First-principles data

Calculations on Zr4AuCu in I422 with rSCAN yield a DOS within ~0.2 eV of EF of 1.257 states/eV per atom.
Calculations on orthorhombic Fe4Pt3Ni in Pmmm, #47 with HSE06 hybrid DFT yield a DOS within ~0.2 eV of EF of 0.300 states/eV per atom, a near-EF spin polarization of -46.74 %, a Hill shear modulus of 60.36 GPa, an isotropic Young's modulus in the Voigt–Reuss–Hill (VRH) scheme of 162.7 GPa, a maximum atom-resolved spin moment of 3.575 μ_B and a Poisson's ratio (Hill) of 0.348.
Calculations on CrPt6Cu in Fm-3m with MGGAC yield a DOS within ~0.2 eV of EF of 1.083 states/eV per atom, a near-EF spin polarization of 13.24 % and a maximum atom-resolved spin moment of 3.377 μ_B.
With r2SCAN meta-GGA, we obtain for VFeIrNi in Pmmm (+1% biaxial strain in the (001) plane, other dimensions held) (remark: doubtful) a DOS within ~0.2 eV of EF of 0.492 states/eV per atom, a ⟨vF⟩ of 3.639 10⁵ m/s, a near-EF spin polarization of -67.83 %, a maximum atom-resolved spin moment of 2.859 μ_B, an E_strain of 3.443 meV/atom and an average in-plane stress (tensile positive) of 4.477 GPa.
Calculations on trigonal LiCu2F6 in P321, #150 with DFT (PBEsol) yield a DOS within ~0.2 eV of EF of 0.460 states/eV per atom, a near-EF spin polarization of 8.61 % and a maximum atom-resolved spin moment of 0.302 μ_B.
With r2SCAN+rVV10, we obtain for tetragonal La2Ir3RhGe4 in P-4m2, #115 (at 20 GPa) (remark: doubtful: the k-mesh, or the interpolation on it, may be too coarse) a DOS within ~0.2 eV of EF of 0.496 states/eV per atom.
Calculations on rhombohedral Pd3SeS5 in R3, #146 (on the lattice of Pt3SeS5) with r2SCAN+D3(BJ) yield a DOS within ~0.2 eV of EF of 0.201 states/eV per atom.
With WC, we obtain for trigonal AgInTe2 in P3m1, #156 (remark: doubtful: the average over energy may be far from the value at the Fermi level itself, and can even change the other way) a DOS within ~0.2 eV of EF of 0.176 states/eV per atom.
With r2SCAN meta-GGA, we obtain for tetragonal FeRh4CuGa2 in P4/mmm, #123 a DOS within ~0.2 eV of EF of 0.416 states/eV per atom, a near-EF spin polarization of -24.61 % and a maximum atom-resolved spin moment of 3.399 μ_B.
Calculations on B19 TiAu in Pmma, #51 with r2SCAN meta-GGA yield a DOS within ~0.2 eV of EF of 0.704 states/eV per atom, a ⟨vF⟩ of 3.793 10⁵ m/s, a near-EF spin polarization of 19.65 % and a maximum atom-resolved spin moment of 0.875 μ_B. Experimentally, TiAu (Pmma) has an ordered moment of 0.15 μB (orthorhombic Pmma, for Ti, neutron diffraction).
With DFT (PBEsol), we obtain for Sc3As2Se in P-3m1 a DOS within ~0.2 eV of EF of 0.286 states/eV per atom, a Hill shear modulus of 58.71 GPa, an isotropic Young's modulus in the Voigt–Reuss–Hill (VRH) scheme of 144.7 GPa, a second-order elastic constant C11 of 164.6 GPa, a second-order elastic constant C12 of 46.63 GPa and a second-order elastic constant C13 of 60.44 GPa.
With LAK, we obtain for Ta7In in Cmmm (at 6 GPa) a DOS within ~0.2 eV of EF of 0.726 states/eV per atom.
Calculations on tetragonal ordered Hf0.2Zr0.8N in I4/mmm, #139 (-1.2% biaxial strain in the (001) plane) with AM05 yield a DOS within ~0.2 eV of EF of 0.315 states/eV per atom.
With HSE06 hybrid DFT, we obtain for trigonal TiMoReS6 in P3m1, #156 (at 4 GPa) a DOS within ~0.2 eV of EF of 0.203 states/eV per atom, a near-EF spin polarization of 76.63 % and a maximum atom-resolved spin moment of 0.626 μ_B.
Calculations on orthorhombic Sc2ZrNiCu2Al3 in Amm2, #38 (+2.25% biaxial strain in the (100) plane) with HSE06 hybrid DFT yield a DOS within ~0.2 eV of EF of 0.362 states/eV per atom and an average in-plane stress (tensile positive) of 2.810 GPa.
Calculations on rhombohedral Au2CuGe4 in R-3m, #166 with HISS yield a DOS within ~0.2 eV of EF of 0.338 states/eV per atom.